DFT results

[vdW-DF-cx] monoclinic InSe (remark: without LO-TO splitting): highest Γ-point phonon frequency = 210 cm-1; vs lab value: InSe (gamma (layered), R3m): highest zone-centre phonon 227 cm⁻¹ (Raman)
[PW91] Ca3LaTaAl3O12 (space group Amm2): DOS near EF (about ±0.4 eV) = 0.244 states/eV per atom
[DFT (PBEsol)] AlIn2GaO6 (space group R3): average volume per atom = 11.0 Å³/atom
[DFT-LDA] FeGaO2Cl2, nanosheet: enthalpy of formation = -1.51 eV/atom
[DFT-LDA] MnTe (space group P63/mmc): DOS near EF (about ±0.2 eV) = 0.792 states/eV per atom, mean carrier speed at the Fermi energy = 2.123 10⁵ m/s, maximum local spin moment = 2.644 μB, shear modulus (VRH average) = 30.37 GPa, E_VRH = 76.20 GPa, polycrystalline Poisson's ratio ν (Hill average) = 0.255; vs lab value: ordered moment 4.62 μB (for Mn, at 2 K, by neutron diffraction, on a single crystal); MnTe (F-43m): Young's modulus 34 GPa (film, nanoindentation on the)
[DFT (PBE)] ScAlO3 (space group Cm), +2% biaxial strain in the (100) plane: largest O–ligand distance in the first coordination shell = 2.200 angstrom, strain along the (100) plane normal = -2.192 %
[CHGNet 0.3.0 (machine-learned potential)] A15 Nb3Al (space group Pm-3n), -3% biaxial strain in the (001) plane: elastic strain energy = 30.97 meV per atom, direction-averaged in-plane stress σip (positive for tension) = -9.371 GPa
[rVV10] Nb3RuCN2 (space group I4mm), at 6 GPa: DOS near EF (about ±0.2 eV) = 0.579 states/eV per atom
[r2SCAN+rVV10] In3PAs2 (space group I-4m2) (remark: without LO-TO splitting): highest Γ-point phonon frequency = 307 cm-1
[DFT (PBEsol)] Na2MgZnAs2 (space group P-4m2), -1% biaxial strain in the (001) plane: elastic strain energy = 1.588 meV per atom, direction-averaged in-plane stress σip (positive for tension) = -0.971 GPa
[DFT-LDA] CSi3 (space group P-4m2): average volume per atom = 14.3 Å³/atom
[DFT (PBEsol)] Al5P3As2 (space group Cm): enthalpy of formation = -0.51 eV/atom
[DFT (PBE)] HfZr2Nb2N5 (space group R3m), -1% uniaxial strain along [0001]: DOS near EF (about ±0.2 eV) = 0.363 states/eV per atom, elastic strain energy = 1.090 meV per atom, applied uniaxial stress (σ > 0 for tension) = -2.827 GPa
[DFT (PBE)] Cr2IBr5, nanosheet, +1% biaxial strain in its plane: maximum local spin moment = 2.913 μB
[DFT (PBE)] HfSiC2 (space group P63mc), +0.8% biaxial strain in the (0001) plane (remark: doubtful): hole eff. mass (directional harmonic avg.) = 1.457 m₀
[DFT (PBE)] Y2GeSiO7 (space group Cm), -0.75% uniaxial strain along [001]: elastic strain energy = 0.307 meV per atom, applied uniaxial stress (σ > 0 for tension) = -0.806 GPa
[DFT (PBE)] LaTiAl2O6 (space group I-42m): maximum local spin moment = 0.853 μB
[LDA+U] cubic RbCdF3 (space group Pm-3m): lowest ω_opt(Γ) (< 0 if imaginary) = 55.10 cm-1, average high-frequency dielectric constant = 2.505, long-wavelength index of refraction (isotropic average) = 1.583, birefringence Δn (ne − no) = 0.000
[MACE-MPA-0 (machine-learned potential)] ZrRu6Si6 (space group P6/mmm): average volume per atom = 14.4 Å³/atom
[PET-OMat-S (machine-learned potential)] CuAu-ordered Ga2AsP (space group P-4m2): shear modulus (VRH average) = 42.44 GPa, E_VRH = 104.7 GPa, elastic constant C11 = 129.5 GPa, elastic constant C12 = 21.05 GPa, elastic constant C13 = 45.54 GPa, elastic constant C33 = 106.6 GPa
[DFT (PBE)] BaPt2S3 (space group P41212): calculated direct gap Eg,dir = 1.235 eV
[DFT-LDA] Zr2NiP (space group P21/m): DOS near EF (about ±0.2 eV) = 0.746 states/eV per atom
[PBEsol0] B4P2AsSb (space group Pmm2), -1% uniaxial strain along [001]: calculated band gap Eg = 2.00 eV
[DFT (PBE)] B2 FeRh (space group Pm-3m): average volume per atom = 13.6 Å³/atom; vs lab value: volume 13.41 Å³/atom (diffraction)